Calculated properties

With DFT (r2SCAN), we obtain for In1 Mg1 Zr1 in P4/nmm a density of states within about 0.2 eV of the Fermi energy of 0.617 states/eV per atom. Calculations on C8H18N2Te4 in C2/m ((100)-plane biaxial strain: -0.75%) with HSE06+D3(BJ) yield a calculated bandgap of 1.33 eV. With DFT-PBEsol, we obtain for Ba2 O3 Zn1 in Immm (uniaxial [100] strain of +1%) an average electron effective mass of 0.58 m_0. With rev-vdW-DF2, we obtain for Ta2SiSeTe in P3m1 (+2% uniaxial strain along [1-100], other dimensions held) a density of states within about 0.2 eV of the Fermi energy of 0.282 states/eV per atom, a strain energy of 3.631 meV/atom and a uniaxial normal stress (compression negative) of 2.684 GPa. With DFT-PBEsol, we obtain for RbPH in P1 an average electron effective mass of 0.51 m_0. With PBEsol+D3(BJ), we obtain for 2H-CuGaO2 in P63/mmc a calculated bandgap of 0.94 eV. Experiment gives CuGaO2 (delafossite) an optical gap of 3.6 eV (direct absorption edge). With DFT-PBEsol, we obtain for ordered Sr0.5Ca0.5PdAl2Si in C2 ((100)-plane biaxial strain: -2.4%) a density of states within about 0.2 eV of the Fermi energy of 0.288 states/eV per atom and a direction-averaged in-plane stress σip (positive for tension) of -3.850 GPa. With CAM-B3LYP, we obtain for ordered Rb1.5K0.5ZnPb in Pm a calculated bandgap of 2.49 eV. Calculations on LaCe2Fe3Ge9 in Fmm2 (+1% biaxial strain in the (001) plane) with DFT-PBEsol yield an average volume per atom of 18.0 Å³/atom. With DFT (r2SCAN), we obtain for ordered RbTa0.5Nb0.5O3 in Imm2 (remark: doubtful) a directionally averaged hole effective mass (harmonic mean) of 1.656 m_0. With hybrid DFT (HSE06), we obtain for As1 C2 Cu1 Mn4 in P-6m2 (same cell size and shape as Mn4AuC2As) (remark: doubtful: a control may not isolate what it is meant to, or may not be quite as described) a net magnetization of 1.83 μB per atom. With hybrid DFT (HSE06), we obtain for SrRu2Ga2 in I4/mmm a density of states within about 0.2 eV of the Fermi energy of 0.863 states/eV per atom. With revTPSS, we obtain for Ba1 Nb1 O6 Sc1 Sn1 in R3m (remark: doubtful) a directionally averaged hole effective mass (harmonic mean) of 1.114 m_0. Calculations on ordered In0.5Ga0.5BAs2 in P1 ((001)-plane biaxial strain: -0.75%) with evGW0@r2SCAN yield a calculated bandgap of 0.67 eV. With DFT (LDA), we obtain for fcc Ir in Fm-3m a calculated bandgap of 0.00 eV. Measurements on it find a band gap of 0 eV (a metal, no gap). Calculations on Ba1 Ni1 P4 Pd1 in I-4m2 (-1.5% [100] uniaxial strain, lateral dimensions fixed) with MS0 yield a density of states within about 0.2 eV of the Fermi energy of 0.330 states/eV per atom.